Simulation summary

At the MACE-MPA-0 (machine-learned potential) level, ZrSiC$_{2}$ (space group #156) (+1% (0001) biaxial strain) shows a V/N of 13.6 Å3/atom.
According to MS2, zinc-blende SiGe (+1.6% (110) biaxial strain) has a V/N of 21.9 Å3/atom.
According to RPBE, HgCdSe$_{2}$ (space group #160) has a V/N of 31.7 Å3/atom.
According to DFT (LDA), GeSSe (space group #156) has a V/N of 20.5 Å3/atom.
At the WC level, cubic NbSrO$_{3}$ (-1% (001) biaxial strain) shows a V/N of 12.9 Å3/atom. Experimentally, unstrained NbSrO3 (Pnma) has a volume of 13.07 Å³/atom (diffraction).
According to DFT (PBEsol), Hf$_{3}$SiO$_{8}$ (space group #71) (-2.25% (100) biaxial strain) has a V/N of 10.8 Å3/atom.
According to PET-OMat-S (machine-learned potential), Al$_{3}$VO$_{6}$ (space group #146) (-2% (0001) biaxial strain) has a V/N of 9.0 Å3/atom.
According to DFT (LDA), Ga3Al2P2As3 (space group R3m) has a V/N of 21.3 Å3/atom.
According to DFT (PBEsol), L12 Ag$_{3}$Mg has a V/N of 17.0 Å3/atom. When it is measured, the volume is 17.34 Å³/atom (diffraction).
At the PET-OMat-S (machine-learned potential) level, V$_{2}$InTlO$_{6}$ (space group #148) (ordered R$\bar{3}$ structure with 0% unlike-atom pairs) shows a V/N of 25.2 Å3/atom.
According to DFT (PBE), SnNi$_{3}$Mo$_{2}$ (space group #194) has a V/N of 13.8 Å3/atom.
According to PBEsol+U, TiGeO$_{4}$ (space group #65) has a V/N of 10.0 Å3/atom.
At the revTPSS level, Pt shows a V/N of 15.0 Å3/atom. Measurements on Pt (Fm-3m) find a volume of 15.09 Å³/atom (diffraction).
According to PBE+D3(BJ), TiCl$_{4}$ (space group #13) (-0.8% (001) biaxial strain) has a V/N of 24.5 Å3/atom. When unstrained TiCl4 (P21/c) is measured, the volume is 29.62 Å³/atom (150 K, diffraction).
According to DFT (PBE), YSc6InN8 (space group C2/m) (at 12 GPa) has a V/N of 11.5 Å3/atom.
According to DFT (PBE), AlGa$_{2}$LuO$_{6}$ (space group #8) has a V/N of 12.2 Å3/atom.